Simulation summary

According to r²SCAN, a nanosheet of molybdenum disulfide (MoS2) has a harmonic average of the effective mass of holes over crystal directions of 2.622 m₀. At the EAM (force field) level, tetragonal PdCo2Pt3Ni2 [P4mm] (remark: without LO-TO splitting) shows an ω_max(Γ) of 250 cm^-1. According to revPBE, trigonal InGaSb2 [P3m1] (remark: doubtful: it includes the strain energy of another functional's geometry) has a formation energy from the elements of -0.12 eV atom⁻¹. At the PET-OMat-S (machine-learned potential) level, tetragonal MgHgZn2Te4 [P-4m2] shows a lowest Γ-point phonon frequency excluding acoustic modes (imaginary reported as negative) of 29.12 cm^-1. According to GGA-PBE, orthorhombic lithium metagermanate (Li2GeO3) [Cmc2_1] (+0.5% (010) biaxial strain) has an average volume per atom of 11.1 Å^3/atom. Measurements on unstrained Li2GeO3 (Cmc21) find a volume of 10.66 Å³/atom (diffraction). At the PBEsol+SOC level, tetragonal NaMgAs [P4/nmm] shows a theoretical band gap of 0.91 eV. According to GGA-PBEsol, tetragonal Pb2HfSnO6 [P4mm] has a m_e* of 0.33 m₀. At the MACE-MPA-0 (machine-learned potential) level, La2NiSiS6 [P4/mmm] shows a formation energy from the elements of -1.10 eV atom⁻¹. At the revPBE level, rhombohedral PdIr [R-3m] shows a density of states N(E) averaged over approximately E_F ± 0.2 eV of 1.213 states/eV per atom and a mean Fermi velocity ⟨v_F⟩ of 4.090 10⁵ m/s. According to GGA-PBE, nickel (Ni) has a θ_D from elastic constants of 483.8 K. Experiment gives Ni (Fm-3m) a Debye temperature of 440 K (calorimetric, fit at T near theta/2). According to rev-vdW-DF2, hexagonal MnVN2Br2 [P-6m2] (+0.75% (0001) biaxial strain) has a (0001) out-of-plane strain of -0.560 %. According to LDA, monoclinic SnGe3SeTe3 [Cm] (+1% (001) biaxial strain) has a harmonic average of the effective mass of holes over crystal directions of 0.278 m₀. According to GGA-PBEsol, tetragonal TaPdGe [P4/nmm] has an average volume per atom of 16.5 Å^3/atom. At the MACE-MPA-0 (machine-learned potential) level, α-tungsten monoboride [I4_1/amd] (-1.6% (001) biaxial strain) shows a total energy per atom referenced to zero strain of 11.18 meV per atom and a half-trace of the in-plane stress tensor (compression negative) of -10.61 GPa. According to LDA, orthorhombic NaLaZr2O6 [Pmma] (ordering with Pmma symmetry, 67% of pairs unlike) (remark: doubtful: it includes the strain energy of another functional's geometry) has a formation energy from the elements of -3.53 eV atom⁻¹. According to GGA-PBEsol, rhombohedral GeSi7 [R3] (-0.5% (0001) biaxial strain) has a (0001) out-of-plane strain of 0.281 %.